{"compound": "Sn2ZrF8", "space_group": "C2/m", "system": "+1.2% biaxial strain in the (001) plane", "method": "rVV10", "remark": "without LO-TO splitting", "highest optical phonon frequency at Γ [1/cm]": 560}
{"compound": "Sc4NS3", "space_group": "Cmmm", "method": "DFT (PBEsol)", "Debye temperature derived from elastic moduli [K]": 609.2}
{"compound": "Y2Rh2Sb", "space_group": "Immm, orthorhombic", "method": "DFT (PBEsol)", "bulk modulus [GPa]": 122}
{"compound": "gold cyanide", "space_group": "P6mm, hexagonal", "method": "RPA@r2SCAN", "E_form [eV atom⁻¹]": 0.45}
{"compound": "wurtzite beryllia", "space_group": "P63mc, hexagonal", "method": "PBEsol on HSE06 bands + spin-orbit coupling", "isotropically averaged electron mobility μ_e at 300 K [cm²/(V s)]": 453.5, "electron mobility in the ab plane at 300 K [cm²/(V s)]": 445.6, "c-axis component of the electron mobility tensor at 300 K [cm²/(V s)]": 469.3, "μ_e along the stress axis at 300 K [cm²/(V s)]": 445.6, "mean electron mobility transverse to the applied stress at 300 K [cm²/(V s)]": 457.5}
{"compound": "Ti10PbSi", "space_group": "C2/m", "method": "r2SCAN+SOC", "calculated VBM–CBM gap [eV]": 0.00}
{"compound": "V2ZnPd5", "space_group": "I4/mmm", "method": "DFT (PBEsol)", "bulk modulus [GPa]": 190}
{"compound": "In2TeS", "space_group": "Pmn21, orthorhombic", "system": "under uniaxial strain of -1.2% in the [001] direction", "method": "PET-OMAD-S (machine-learned potential)", "κ_l,avg (300 K) [W/m·K]": 2.006, "orientation-averaged phonon thermal conductivity at 300 K for isotopically pure material [W/m·K]": 2.015}
{"compound": "LaSc2Ni", "space_group": "P4/mmm, tetragonal", "method": "DFT (PBEsol)", "Debye temperature derived from elastic moduli [K]": 281.3}
{"compound": "RuAl2", "space_group": "Fm-3m, cubic", "method": "HSE06 hybrid DFT", "calculated VBM–CBM gap [eV]": 0.00, "experiment": "RuAl2 (Fddd): band gap = 0.3 eV (polycrystal, 95% dense, Arrhenius fit of resistivity above 500 K)"}
{"compound": "LaGa6Si", "space_group": "P4/mmm, tetragonal", "method": "DFT (PBEsol)", "bulk modulus [GPa]": 73}
{"compound": "BaCdAu2Zn", "space_group": "F222", "method": "HISS", "average volume per atom [A^3/atom]": 24.9}